Na2Li2SnO4 (space group C2/m), +1.5% [100] uniaxial strain by r2SCAN meta-GGA (remark: without LO-TO splitting) -> highest phonon wavenumber at q = 0 (without LO–TO splitting) 605 cm-1
BaAg2Ge2 (space group I4/mmm) by r2SCAN meta-GGA -> volume 23.0 Å3/atom [experiment: volume = 22.42 Å³/atom (diffraction)]